{"formula": "cubic perovskite AgNbO₃", "xc": "PBE", "hole mass (harmonic mean over directions) [m_e]": 1.635}
{"formula": "rhombohedral Hf1 O3 Sn1", "sg": "R3̄, No. 148", "case": "biaxially strained by -1.5% in the (0001) plane", "xc": "rev-vdW-DF2", "mean electron mass [m_e]": 0.97}
{"formula": "WMo3S8", "sg": "Pmm2", "case": "+3% biaxial strain in the (010) plane", "xc": "GW (G0W0@PBE)", "calculated smallest direct gap [eV]": 1.646}
{"formula": "monoclinic Al4 O8 Sn1", "sg": "C2/m, No. 12", "case": "biaxially strained by +1.5% in the (001) plane, cell otherwise fixed", "xc": "rigid-ion Morse (force field)", "energy relative to the unstrained cell [meV/atom]": 6.614, "mean in-plane stress, positive in tension [GPa]": 6.726}
{"formula": "Ge2Si3", "sg": "C2/m", "case": "-1% biaxial strain in the (001) plane", "xc": "Tersoff (force field)", "energy relative to the unstrained cell [meV/atom]": 2.245, "mean in-plane stress, positive in tension [GPa]": -1.736}
{"formula": "monoclinic Nb2 O8 Ti1 W1", "sg": "Pm, No. 6", "case": "biaxially strained by +1.6% in the (001) plane, cell otherwise fixed", "xc": "MACE-MPA-0 (machine-learned potential)", "energy relative to the unstrained cell [meV/atom]": 5.836, "mean in-plane stress, positive in tension [GPa]": 4.534}
{"formula": "trigonal Mg1 O6 Zn5", "sg": "P3̄m1, No. 164", "case": "uniaxially strained by -3% along [112̄0]", "xc": "rigid-ion Morse (force field)", "volume [Å³/atom]": 9.0}
{"formula": "orthorhombic Si1 Zr1", "sg": "Cmmm, No. 65", "xc": "PBEsol", "density of states within about 0.2 eV of the Fermi level [states/eV per atom]": 0.460}
{"formula": "GaAlO3", "sg": "Cm", "case": "-3% biaxial strain in the (010) plane", "expt.": "GaAlO3 (alloy, R-3c): band gap 6.45 eV (film, XPS energy-loss onset)", "xc": "HSE06@PBE", "calculated smallest direct gap [eV]": 5.128}
{"formula": "TiAl3-type TaNi₃", "xc": "PBE", "remark": "doubtful: it includes the strain energy of another functional's geometry", "energy of formation [eV/atom]": -0.35}
{"formula": "monoclinic In2 N4 Sc1 Y1", "sg": "Cm, No. 8", "case": "+1.5% [001]/[010] shear strain", "xc": "optB88-vdW", "mean electron mass [m_e]": 0.13}
{"formula": "ZnReS4", "sg": "P2/m", "xc": "r²SCAN", "remark": "doubtful: it includes the strain energy of another functional's geometry", "energy of formation [eV/atom]": -0.33}
{"formula": "HInO2", "sg": "Pmn21", "case": "-3% uniaxial strain along [001]", "xc": "PBEsol", "remark": "doubtful", "hole mass (harmonic mean over directions) [m_e]": 1.068}
{"formula": "tetragonal Bi1 Ga2 Sb1", "sg": "P4mm, No. 99", "case": "at p = 6 GPa", "xc": "PBE+D3(BJ)", "remark": "without LO-TO splitting", "top optical phonon [cm-1]": 162}
{"formula": "monoclinic Co2 Ge4 Ni1 Pd1", "sg": "Pm, No. 6", "case": "uniaxial strain ∥ [010]: +2%, transverse dimensions constant", "xc": "PBE", "density of states within about 0.2 eV of the Fermi level [states/eV per atom]": 0.306}
{"formula": "rhombohedral Al1 In1 P1 Sb1", "sg": "R3m, No. 160", "case": "biaxially strained by -2% in the (0001) plane", "xc": "SevenNet-l3i5 (machine-learned potential)", "volume [Å³/atom]": 27.7}
{"formula": "trigonal Al1 Ga1 N3 Y1", "sg": "P3m1, No. 156", "case": "with the lattice vectors of InGaAlN₃", "xc": "PBEsol", "mean distance to the nearest neighbour [Å]": 1.936, "mean distance from the Y site to its 4 nearest neighbours [Å]": 2.142}
{"formula": "ScGaO3", "sg": "Pnma", "xc": "r²SCAN", "energy relative to the C2/m structure [meV/atom]": -41.31}
{"formula": "SrZrO3", "sg": "Amm2", "case": "at 1.5 GPa", "expt.": "SrZrO3 (Pnma) at ambient pressure: volume 13.79 Å³/atom (diffraction)", "xc": "PBE", "volume [Å³/atom]": 14.5}
{"formula": "xenotime-type ScPO₄", "xc": "PBEsol", "static permittivity": 11.4}
{"formula": "GeBi2Te4", "case": "sheet, +3% biaxial strain in its plane", "xc": "PBEsol", "calculated smallest direct gap [eV]": 1.063}
{"formula": "tetragonal Ge1 O8 Si2 Sn1", "sg": "I4̄m2, No. 119", "xc": "SevenNet-l3i5 (machine-learned potential)", "volume [Å³/atom]": 10.3}
{"formula": "trigonal Br1 Cl2 Rb3", "sg": "P3̄m1, No. 164", "xc": "PBEsol", "mean electron mass [m_e]": 0.36}
{"formula": "hexagonal N1 Zr1", "sg": "P6₃/mmc, No. 194", "xc": "PBEsol", "remark": "doubtful", "mean Fermi velocity [10⁵ m/s]": 4.719}
{"formula": "trigonal S5 Se1 Zn6", "sg": "P3m1, No. 156", "xc": "PBE", "hole mass (harmonic mean over directions) [m_e]": 0.419}
{"formula": "Ga3N2As", "sg": "I-4m2", "xc": "SCAN", "density of states within about 0.2 eV of the Fermi level [states/eV per atom]": 0.079}
{"formula": "orthorhombic Cr1 Ni1 O4", "sg": "Cmcm, No. 63", "case": "uniaxially strained by +0.5% along [100]", "xc": "r²SCAN", "largest spin moment on one atom [μB]": 1.585, "energy relative to the unstrained cell [meV/atom]": 0.152, "uniaxial stress, positive in tension [GPa]": 0.948}
{"formula": "orthorhombic As2 Fe1 S4", "sg": "Pnma, No. 62", "case": "at p = 3 GPa", "xc": "PBEsol", "remark": "doubtful", "volume [Å³/atom]": 16.4}
{"formula": "rhombohedral Al1 Ni2 O6 Sb1", "sg": "R3, No. 146", "case": "biaxially strained by -1% in the (0001) plane", "xc": "PBE", "mean electron mass [m_e]": 0.36}
{"formula": "tetragonal Fe3 Mn1 Ni1 Pt1", "sg": "P4mm, No. 99", "case": "biaxially strained by -1.5% in the (001) plane", "xc": "r²SCAN", "density of states within about 0.2 eV of the Fermi level [states/eV per atom]": 0.436, "spin polarisation near the Fermi level [%]": -4.37, "largest spin moment on one atom [μB]": 3.081}
{"formula": "tetragonal Al5 Co1 Mo1 Ti1", "sg": "P4/mmm, No. 123", "case": "uniaxially strained by +0.5% along [100]", "xc": "PBE", "lattice constant c [Å]": 8.380, "density [g/cm³]": 4.766, "mean distance to the nearest neighbour [Å]": 2.649, "shortest distance from Mo to its first shell of neighbours [Å]": 2.649, "longest distance from Mo to its first shell of neighbours [Å]": 2.867, "mean transverse strain [%]": -0.202}
{"formula": "orthorhombic O4 Ru1 Sr2", "sg": "Fmmm, No. 69", "case": "with the lattice vectors of Ca₂RuO₄", "xc": "PBE", "calculated band gap [eV]": 0.00}